DFT-PBEsol run on antifluorite Li₂S, -2% biaxial strain in the (001) plane finished: volume = 14.6 Å³ per atom [measured: unstrained Li2S (Fm-3m): volume = 15.62 Å³/atom (diffraction)]